{"compound": "L12 FePd3", "space_group": "Pm-3m, #221", "experiment": "a = 3.851 Å (cP4, L1_2 type)", "method": "r2SCAN", "lattice constant a [Å]": 3.861, "density [g/cm³]": 10.82, "mean distance to the nearest neighbour [Å]": 2.730, "shortest distance from Pd to its first shell of neighbours [Å]": 2.730, "longest distance from Pd to its first shell of neighbours [Å]": 2.730}
{"compound": "H2 O1 S1 Se2 Y2", "space_group": "Pm, #6", "method": "r2SCAN+D3(BJ)", "mean electronic relative permittivity": 5.452, "long-wavelength refractive index (mean over directions)": 2.335}
{"compound": "marcasite FeS2", "system": "P = 2 GPa", "experiment": "FeS2 (Pnnm) at ambient pressure: highest zone-centre phonon = 455 cm⁻¹ (Raman scattering)", "method": "PBEsol", "remark": "without LO-TO splitting", "highest zone-center phonon [cm-1]": 489}
{"compound": "Ti2S", "space_group": "P63/mmc", "system": "on the lattice of Ti2Se", "experiment": "unstrained Ti2S (Pnnm): band gap = 0 eV (metallic, no gap)", "method": "HSE06", "computed band gap [eV]": 0.00}
{"compound": "wolframite-type MgWO4", "space_group": "P2/c", "system": "-2% biaxial strain in the (001) plane", "method": "PET-OMAD-S (machine-learned potential)", "lowest optical phonon at the zone centre (negative if imaginary) [cm⁻¹]": 97.94}
{"compound": "AlPO4", "space_group": "P21", "system": "+2.4% biaxial strain in the (001) plane, other dimensions held", "method": "r2SCAN+D3(BJ)-ATM", "energy relative to the unstrained cell [meV/atom]": 1.852, "mean in-plane stress, positive in tension [GPa]": 0.806}
{"compound": "intermetallic Ta2Nb", "space_group": "I4/mmm, #139", "method": "HSE03+SOC", "volume [Å³/atom]": 18.0}
{"compound": "Ba3Lu4O9 (barium lutetium oxide)", "space_group": "R3, #146", "experiment": "volume = 16.24 Å³/atom (diffraction)", "method": "PBEsol", "volume [Å³/atom]": 15.9}
{"compound": "Sr3Sc4O9", "space_group": "R-3", "method": "GW (G0W0@HSE06)", "computed band gap [eV]": 5.70}
{"compound": "intermetallic TaRhNi2", "space_group": "I4/mmm, #139", "method": "HSE06", "remark": "doubtful: the average over energy may be far from the value at the Fermi level itself, and can even change the other way", "density of states within about 0.2 eV of the Fermi level [states/eV per atom]": 0.338}
{"compound": "Al2 S1 Se2", "space_group": "Imm2, #44", "method": "PBEsol+D4", "formation energy [eV/atom]": -0.88}
{"compound": "Ti4PdPt3Ge4 (titanium palladium platinum germanide)", "space_group": "P-43m, #215", "method": "PET-OMat-S (machine-learned potential)", "bulk modulus [GPa]": 151}